According to DFT (PBEsol), CuGe2As3 (space group Cc) has an energy of formation of 0.0 eV/atom. According to r2SCAN meta-GGA, BaSrHfNbO6 (space group F-43m) has an energy of formation of -3.3 eV/atom. At the DFT (PBEsol) level, GaAl3N3Sb (space group Cm) shows an energy of formation of -0.5 eV/atom. At the r2SCAN meta-GGA level, TiMoSeTe3 (space group P3m1) (remark: doubtful: it includes the strain energy of another functional's geometry) shows an energy of formation of -0.6 eV/atom. According to MS-B86bl, Sc3PtGa5 (space group P-62m) has an energy of formation of -0.8 eV/atom. According to DFT (PBEsol), AgCuAl (space group Ama2) has an energy of formation of -0.1 eV/atom. At the DFT (PBEsol) level, ScTiPtGa (space group P4mm) shows an energy of formation of -0.8 eV/atom. According to MACE-MPA-0 (machine-learned potential), B5Bi2As2Sb (space group R3m) has an energy of formation of 0.5 eV/atom. According to DFT (PBEsol), dizinc titanate (Zn2TiO4) (space group P-3m1) has an energy of formation of -2.0 eV/atom. Experimentally, Zn2TiO4 (Fd-3m) has a formation enthalpy of -1650 kJ/mol (298 K, experimental value quoted from Kubaschewski's tables). At the MACE-MPA-0+D3(BJ) (machine-learned potential) level, silicon(IV) selenide (SiSe2) (space group P2_1/c) shows an energy of formation of -0.4 eV/atom. When SiSe2 (Ibam) is measured, the formation enthalpy is -180 kJ/mol (298 K, thermochemical tables). At the r2SCAN meta-GGA level, Y6Zn2Al3In (space group I4mm) shows an energy of formation of -0.5 eV/atom. At the OFR2 level, Ta2TiWSi4 (space group Pmm2) shows an energy of formation of -0.2 eV/atom.